HSE06 gives tetragonal Au2BaSe2 in P4_12_12 a calculated band gap of 2.05 eV.
r2SCAN predicts that tetragonal Ir2BaB2 in I4/mmm has a mass density of 10.16 g cm⁻³, a formation energy with respect to competing phases of -46 meV/atom, a cohesive energy of 6.34 eV/atom and an electronic DOS g(EF) of 0.23 per eV per atom.
HSE06 predicts that orthorhombic barium cuprate (BaCuO2) in Cmcm has a calculated Eg^dir of 3.14 eV and a mass density of 5.93 g cm⁻³.
r2SCAN gives rhombohedral sodium tetrafluoroferrate (NaFeF4) in R-3 a magnetic moment of 0.00 Bohr magnetons per atom.
r2SCAN gives tetragonal NiMn2K3P3 in P4/nmm a volume per atom of 21.8 Å3/atom.
r2SCAN+U gives tetragonal TcVPb2O6 in P4/mbm a magnetic moment of 0.00 Bohr magnetons per atom.
PBE gives orthorhombic IrTa in Pnma a mass density of 18.82 g cm⁻³, a formation energy with respect to competing phases of 26 meV/atom, a cohesive energy of 8.31 eV/atom and an electronic DOS g(EF) of 0.45 per eV per atom.
r2SCAN predicts that Mn3Ni4Cu2Al3 in Immm has a maximum local magnetic moment of 3.65 Bohr magnetons, a saturation magnetisation μ_0M_s of 1.04 T, a Fermi-level spin polarization magnitude of 18 % and an energy gain of the FM state over the most stable alternative spin configuration of 36 meV per magnetic atom.
r2SCAN predicts that tetragonal TiTbSi in P4/nmm (remark: 4f moments left out) has a maximum local magnetic moment of 0.69 Bohr magnetons, a saturation magnetisation μ_0M_s of 0.08 T, a Fermi-level spin polarization magnitude of 28 % and an energy gain of the FM state over the most stable alternative spin configuration of 41 meV per magnetic atom. Measurements on it find an ordered moment of 8.5 μB (for Tb, give or take 0.3, at 2 K, by neutron diffraction, on a powder).
r2SCAN+U gives tetragonal U2MnO6 in I4/mmm a volume per atom of 12.3 Å3/atom.
DD-r2SCANH with spin-orbit coupling gives triclinic Sr2Ga2B4O11 in P-1 an Eg^dir − Eg (DD-r2SCANH) of 0.16 eV.
r2SCAN+rVV10 gives monoclinic Y8Ge3I8 in P2/m a formation energy from the elements of -1.36 eV/atom.
r2SCAN predicts that β-silver metavanadate in Cm has a calculated Eg^dir of 1.74 eV.
HSE06 gives tetragonal Ba2LiNaF6 in I4/m a calculated Eg^dir of 8.49 eV.
r2SCAN+rVV10 gives monoclinic NiFeO4H in Pc a maximum local magnetic moment of 3.58 Bohr magnetons, a saturation magnetisation μ_0M_s of 0.00 T and an energy gain of the FM state over the most stable alternative spin configuration of -19 meV per magnetic atom.
r2SCAN+U+rVV10 predicts that tetragonal ReVBr6 in P4_2/m has a volume per atom of 30.0 Å3/atom.
PBE gives tetragonal CoFeHf2As2 in P-4m2 a maximum local magnetic moment of 0.84 Bohr magnetons, a saturation magnetisation μ_0M_s of 0.11 T, a Fermi-level spin polarization magnitude of 81 % and an energy gain of the FM state over the most stable alternative spin configuration of 7 meV per magnetic atom.
HSE06 gives monoclinic barium tellurite (BaTeO3) in P2_1/m a calculated Eg^dir of 3.88 eV. In experiments on BaTeO3 (P21/m), the smallest direct gap is 3.8 eV (powder, diffuse reflectance).
r2SCAN+rVV10 gives Cs3Ni2I7 in Pmm2 a magnetic moment of 0.00 Bohr magnetons per atom.
PBEsol gives cubic YbHO in F-43m a f-electron excitation energy to the unoccupied bands in the Hubbard-I approximation of 6.9 eV.
derived from G0W0 with the Wannier-Mott model (from r2SCAN) predicts that trigonal Zn2SrP2 in P-3m1 has a calculated absolute difference between the optical band gap and 3.1 eV of 1.45 eV.
r2SCAN+U predicts that Pb2MnSiO6 in R3 has a magnetic moment of 0.00 Bohr magnetons per atom.
PBE predicts that rhombohedral Fe4TaGe2 in R3m has a mass density of 9.88 g cm⁻³, a formation energy with respect to competing phases of 7 meV/atom, a cohesive energy of 5.22 eV/atom and an electronic DOS g(EF) of 0.43 per eV per atom.
r2SCAN predicts that tetragonal V2OsO6 in P-42_1m has a maximum local magnetic moment of 1.01 Bohr magnetons, a saturation magnetisation μ_0M_s of 0.26 T, a Fermi-level spin polarization magnitude of 79 % and an energy gain of the FM state over the most stable alternative spin configuration of -75 meV per magnetic atom.
r2SCANh predicts that Li2MgS2 in P-4m2 has a calculated band gap of 4.43 eV.
HSE06 gives cubic BiCaNa in F-43m a formation energy from the elements of -0.77 eV/atom.
r2SCAN predicts that monoclinic BiPbO2F in Cm has a formation energy from the elements of -1.66 eV/atom.
HSE06 predicts that NaBiMo2O8 in I-4 has a calculated band gap of 3.66 eV.
HSE06 gives CsNaSnSeS in Pnma a calculated Eg^dir of 1.11 eV.
r2SCAN predicts that CaPt2Ge2 in P4/nmm has a formation energy from the elements of -0.80 eV/atom.
r2SCAN gives orthorhombic MnCuTeI in I2_12_12_1 a maximum local magnetic moment of 4.33 Bohr magnetons, a saturation magnetisation μ_0M_s of 0.00 T and an energy gain of the FM state over the most stable alternative spin configuration of -57 meV per magnetic atom.
r2SCAN+rVV10 gives Rb3YCl6 in P42/m a volume per atom of 30.1 Å3/atom.